First-principles data

tetragonal strontium disulfide (I4/mcm), P = 1.5 GPa / r2SCAN / unit-cell edge length a: 6.079 Å / c: 7.601 Å / volumetric mass density: 3.588 g/cc / mean NN distance: 2.422 Å / min. Sr–1NN distance: 3.073 Å / d_max from Sr to its first coordination shell: 3.073 Å; vs experimental value: SrS2 (I4/mcm) at ambient pressure: a = 6.095, c = 7.616 Å (cell quoted from ICSD entry 642)
bct silicon (I4/mmm), P = 6 GPa / r2SCAN / min. optical phonon freq. at Γ (imag. as negative): 139.5 1/cm
rhombohedral aluminum monotelluride (R-3m) / r2SCAN+D3(BJ) / ΔE relative to R3m: 1.87 meV/atom
Sc2SeTe (R3m) / optPBE-vdW / ΔE_f: -1.32 eV per atom